Crystal	Symmetry	Method	Result	lab value
cesium osmium sulfide (Cs2OsS4)	P21/m, #11	r2SCAN+rVV10 shifted to the HSE06 gap	theoretical absorption onset relative to the band gap 0.03 eV; photon energy at which the direct absorption coefficient reaches 10 μm⁻¹ 1.60 eV; α_direct at λ = 589 nm 13 per μm; theoretical maximum power conversion efficiency of a 0.5 μm thick solar cell from direct absorption 31.5 %	-
PuAm6O12	R-3	r²SCAN	Fermi-level density of states g(EF) in the presence of SOC 0.73 per eV per atom	-
CdFe3(CO3)4	P1, #1	r2SCAN+U	average volume per atom 10.5 Å³/atom	-
KTlS	P21/m	r2SCAN with spin–orbit coupling	VB spin splitting 0.00 meV; valence-band spin-splitting strength αv 0.00 eV Å; magnitude of the conduction-band spin splitting 0.00 meV; conduction-band spin-splitting constant α 0.00 eV Å	-
hafnium zirconium nickel phosphide (HfZrNiP)	P21/m, #11	r²SCAN	ΔEf -1.07 eV/atom	-
NiRh2Pt9	P4/mmm	r²SCAN	unscreened plasma frequency 6.04 eV; vF,rms 4.14 ×10⁵ m/s; product of resistivity and mean free path 6.42 ×10⁻¹⁶ Ω m²; minimum plasma energy ħω_p 5.52 eV; highest plasma frequency ωp in any direction 6.29 eV; ρλ product along the best axis 6.08 ×10⁻¹⁶ Ω m²	-
La3Pt2Al9	Immm	r²SCAN	CIELAB lightness L* 80; CIELAB a* 1; b* coordinate in CIELAB colour space 3; C* 3	-
potassium thallium lead selenide (KTlPbSe2)	C2/m, #12	r2SCAN+rVV10	hole effective mass along the b axis 0.47 m_e; mh* (18° from c*) 1.4 m_e; hole effective mass at 18 degrees from the crystallographic a direction 2.4 m_e	-
cesium indium bromide (CsIn4Br5)	I4/mmm, #139	r2SCAN+rVV10	mh* (ab plane) 0.42 m_e; hole effective mass along c 34 m_e	-
BaLa2NiO5	Immm	GW (G0W0 from r2SCAN)	theoretical Eg 3.04 eV	-
scandium manganese iridium germanide (Sc3Mn2IrGe3)	Amm2, #38	r²SCAN	ΔEf -0.81 eV/atom	-
K2SrThS4	P2/m	r2SCAN+rVV10	elastic constant C11 80.5 GPa; elastic constant C12 23.8 GPa; elastic constant C13 23.3 GPa; elastic constant C22 88.4 GPa; elastic constant C23 24.1 GPa; elastic constant C33 59.4 GPa	-
strontium plutonium chloride (SrPuCl4)	C2/c, #15	r2SCAN+U	average volume per atom 27.5 Å³/atom	-
NaGdPo2	R-3m	r2SCAN+rVV10	average volume per atom 33.8 Å³/atom	-
intermetallic NiRh2Cu	P4mm, #99	r²SCAN	average volume per atom 12.5 Å³/atom	-
calcium ruthenium fluoride (CaRuF6)	P312, #149	r²SCAN	formation energy relative to the convex hull 0.0 meV/atom; E_coh 4.54 eV/atom; D_calc 3.65 g/cm3	-
SbSe	C2/m, #12	r2SCAN+rVV10	electronic DOS at the Fermi energy 0.075 per eV per atom	-
gadolinium scandium germanide (GdScGe)	I4/mmm, #139	r²SCAN	net spin moment 2.68 Bohr magnetons per atom	net moment = 2.37 μB/atom (from the magnetisation at 70 kOe)
intermetallic ScPdAgGa	F-43m, #216	r²SCAN	partial DOS of Sc 3d states at EF per eV and Sc atom 0.84; partial DOS of Pd 4d states at EF per eV and Pd atom 0.24; partial DOS of Ag 4d states at EF per eV and Ag atom 0.090; partial DOS of Ga 4s states at EF per eV and Ga atom 0.035; partial DOS of Ga 4p states at EF per eV and Ga atom 0.53	-
ScIr5Ga4	P4/mmm	r²SCAN	electronic DOS at the Fermi energy 0.25 per eV per atom	-
C6H8N4	Pna21, #33	r2SCAN+rVV10	electron effective mass along the b axis 0.83 m_e; electron m* (∥ a) 4.5 m_e; me* along c 10 m_e	-
intermetallic Y5Ir4Au	P4/mmm, #123	r²SCAN	average Bader volume of Y 14.0 Å^3; average Bader volume of Ir 26.8 Å^3; average Bader volume of Au 28.3 Å^3	-
vanadium palladium antimonide (VPd12Sb3)	P4/mmm, #123	r²SCAN	largest spin magnetic moment in an atom-centered sphere 2.01 Bohr magnetons	-
USiO4	I41/amd, #141	r2SCAN+U	in-plane electron effective mass m*ab 8.4 m_e; me* along c 38 m_e	-